wolframite-type ScTaO<sub>4</sub> (space group P2/c)
functional: r2SCAN+rVV10
ΔE<sub>f</sub>: -3.54 eV/atom

Ho<sub>5</sub>InTe<sub>4</sub> (space group I4/m)
functional: r2SCAN+rVV10
mass density: 8.40 g/cm³
E<sub>hull</sub> (compound itself excluded from the hull): -4 meV per atom
density of states at the Fermi energy: 0.35 per eV per atom

SrHf(BO<sub>3</sub>)<sub>2</sub> (space group R-3)
functional: HSE06
calculated electronic band gap: 7.04 eV

Cu<sub>4</sub>Ag<sub>3</sub> (space group I4/mmm), (001) surface
functional: the study of adsorption in HSE06+D4 (starting from r2SCAN's structures)
E<sub>ads</sub> of COOH (HSE06+D4): -0.09 eV

Tl<sub>2</sub>Te<sub>3</sub> (space group C2/c)
functional: r2SCAN
V/N: 34.8 Å³/atom
measured: Tl2Te3 (Cc): volume 32.91 Å³/atom (diffraction)

SrEu2Zn (space group Cmcm)
functional: r2SCAN+rVV10
mass density: 5.22 g/cm³
E<sub>hull</sub> (compound itself excluded from the hull): 55 meV per atom
cohesive energy per atom: 2.21 eV/atom
density of states at the Fermi energy: 0.93 per eV per atom

Li<sub>5</sub>InSe<sub>4</sub> (space group Pmmn)
functional: r2SCAN+rVV10
shallow-donor binding energy in the hydrogenic effective-mass approximation: 74.0 meV
orbit radius of a donor electron in the hydrogenic model: 11.7 Å
static dielectric constant for point-charge screening: 8.5

PdSeO<sub>3</sub> (space group P2<sub>1</sub>/m)
functional: the study of doping limits (r2SCAN+rVV10, against HSE06's band edges)
n-type doping limit below the CBM: 0.49 eV
E<sub>pin</sub>(p-type) − E<sub>VBM</sub>: -0.29 eV
doping limit (lesser of n-type and p-type): -0.29 eV

Ti<sub>2</sub>MoPb (space group P4/mmm)
functional: LDA
total magnetic moment per atom: 0.00 Bohr magnetons per atom

Ti2Fe3Ir (space group P63/mmc)
functional: r2SCAN
total magnetic moment per atom: 0.89 Bohr magnetons per atom

Zr<sub>4</sub>GeTe<sub>5</sub> (space group C2/m)
functional: r2SCAN+rVV10
K<sub>0</sub>: 40 GPa

Mo<sub>2</sub>O<sub>3</sub> (space group R-3c)
functional: r2SCAN+U+rVV10
ΔE<sub>f</sub>: -1.95 eV/atom

Sc2SnTe4 (space group C2/m)
functional: r2SCAN
mass density: 5.26 g/cm³
E<sub>hull</sub> (compound itself excluded from the hull): 35 meV per atom
cohesive energy per atom: 3.98 eV/atom

Ti<sub>2</sub>TaAlC<sub>2</sub> (space group P6<sub>3</sub>/mmc), (0001) surface
functional: RPBE
chlorine adsorption energy calculated with the RPBE functional: -2.742 eV

CaZn<sub>15</sub>Si<sub>8</sub>O<sub>40</sub> (space group P1)
functional: r2SCAN
ΔE<sub>f</sub>: -1.92 eV/atom

KSrTbWO<sub>6</sub> (space group F-43m)
functional: HSE06
remark: 4f levels left out
calculated lowest direct bandgap: 3.99 eV
calculated E<sub>gap</sub> with SO coupling: 3.85 eV

C<sub>6</sub>H<sub>5</sub>N<sub>3</sub> (space group Pna2<sub>1</sub>)
functional: r2SCAN
modulus of elasticity in shear: 3 GPa
E-modulus: 7 GPa

ordered In<sub>0.5</sub>GaAl<sub>0.5</sub>O<sub>3</sub> (space group C2/c)
functional: r2SCANh
total magnetic moment per atom: 0.00 Bohr magnetons per atom

SrCo<sub>4</sub>O<sub>8</sub> (space group R-3m)
functional: HSE06
ΔE<sub>f</sub>: -1.45 eV/atom

Ca<sub>2</sub>Ni<sub>6</sub>As<sub>5</sub> (space group I4/mmm), (001) surface
functional: RPA, on RPBE's structures
CO adsorption energy (RPA): -1.00 eV

Hg<sub>3</sub>Cd<sub>8</sub>FeTe<sub>12</sub> (space group P1)
functional: r2SCAN+rVV10
total magnetic moment per atom: 0.00 Bohr magnetons per atom

HfSe2S (space group P21/m)
functional: a search for surface states (r2SCAN)
calculated extent of unoccupied surface states into the band gap: 0.05 eV
calculated extent of occupied surface states into the band gap: 0.03 eV
calculated portion of the bandgap spanned by surface states: 0.07 eV

CaPb<sub>3</sub>Te<sub>4</sub> (space group R-3m)
functional: r2SCAN+rVV10
mass density: 7.20 g/cm³
E<sub>hull</sub> (compound itself excluded from the hull): 15 meV per atom
cohesive energy per atom: 3.53 eV/atom

KTe (space group P6<sub>3</sub>/mmc)
functional: r2SCAN
total magnetic moment per atom: 0.00 Bohr magnetons per atom

Sc<sub>15</sub>In<sub>16</sub>ZrS<sub>48</sub> (space group P1)
functional: r2SCAN+rVV10
K<sub>0</sub>: 41 GPa

YGe<sub>3</sub> (space group Pmma)
functional: r2SCAN
V/N: 20.8 Å³/atom

Hg2GeTe4 (space group I-4), (001) surface
functional: r2SCAN+rVV10
remark: may be polar
surface energy γ: 0.56 J m-2

Sc<sub>2</sub>OsZn (space group Fm-3m)
functional: r2SCAN+rVV10
mass density: 8.43 g/cm³
E<sub>hull</sub> (compound itself excluded from the hull): 22 meV per atom
cohesive energy per atom: 5.14 eV/atom
density of states at the Fermi energy: 0.45 per eV per atom

Ta<sub>4</sub>Pd<sub>3</sub>Te<sub>16</sub> (space group C2/m)
functional: r2SCAN+rVV10
modulus of elasticity in shear: 19 GPa
E-modulus: 49 GPa

schafarzikite-type MgSb<sub>2</sub>O<sub>4</sub>
functional: r2SCAN
K<sub>0</sub>: 57 GPa

Nb<sub>3</sub>AlC (space group Cmcm), (150) surface
functional: r2SCAN
work function Φ: 3.92 eV

ZrB (space group Cmcm)
functional: r2SCAN
remark: the magnetic order is undecided
total magnetic moment per atom: 0.12 Bohr magnetons per atom